DFT results

When orthorhombic GaAlNBi (Pmm2) is calculated with DFT (LDA) (remark: doubtful), the DOS within ~0.2 eV of EF is 0.362 states/eV per atom.
When rhombohedral InAlO3 (R32) is calculated with DFT-PBE, the effective mass of electrons is 0.25 m_e.
We ran PBEsol+SOC on hexagonal SrLiSn (P6_3/mmc) and found that its DOS within ~0.4 eV of EF is 0.231 states/eV per atom.
Measurements on GaS (P63/mmc) find a formation enthalpy of -209.2 kJ/mol (298 K). When GaS (P63mc) is calculated with PBE+D3 (remark: doubtful: it includes the strain energy of another functional's geometry), the formation energy from the elements is -0.7 eV per atom.
We ran PW91 on rhombohedral Cd3Hg2Zn2Te7 (R3m) (+2.25% (0001) biaxial strain, out-of-plane dimension fixed) and found that its E(ε) − E(0) is 9.397 meV/atom and its avg. in-plane stress (+ = tension) is 1.896 GPa.
When monoclinic GaSn11 (Cm) is calculated with DFT-PBEsol, the a-axis lattice constant is 18.19 Å, the unit cell dimension b is 5.605 Å, the lattice constant c is 6.238 Å, the mass per unit volume is 7.287 g/cm³, the mean nearest-neighbour distance is 2.977 Å and the β (conventional cell) is 99.65 degrees.
We ran DFT (LDA) on an ultrathin sheet of TaTeSe and found that its workfunction is 5.3 eV.
We ran DFT-PBEsol on Sr2TiN2I2 (I4/mmm) (at 10 GPa) (remark: doubtful: the gap is so narrow that the bands may be inverted) and found that its effective mass of electrons is 0.53 m_e.
When cubic SrCaHf2O6 (Fm-3m) is calculated with DFT-r2SCAN, the effective mass of electrons is 0.50 m_e.
We ran DFT-r2SCAN on rhombohedral TiTa2NbN4 (R3m) (at a pressure of 4 GPa) and found that its calculated electronic band gap is 0.0 eV.
When a sheet of SrBiO2F is calculated with SevenNet-l3i5 (machine-learned potential), the formation energy from the elements is -2.3 eV per atom.
We ran DFT-PBEsol on γ′-Ni3Ga and found that its atomic volume is 11 Å³ per atom.
We ran DFT-PBEsol on monoclinic MnNiO2 (C2/m) (at the lattice parameters of FeNiO2) and found that its maximum local spin moment is 3.973 μ_B.
We ran DFT-PBEsol on orthorhombic ZrTi2VSi4 (Pmm2) (at a pressure of 4 GPa) and found that its atomic volume is 15 Å³ per atom.
When trigonal Mg4GeSiO8 (P3m1) (+3% (0001) biaxial strain, out-of-plane dimension fixed) is calculated with HSE06@PBE, the calculated minimum vertical band gap is 5.303 eV.
In the lab, Ir (Fm-3m) shows a bulk modulus of 355 GPa. We ran DFT-r2SCAN on fcc Ir (Fm-3m) and found that its compression modulus is 379 GPa.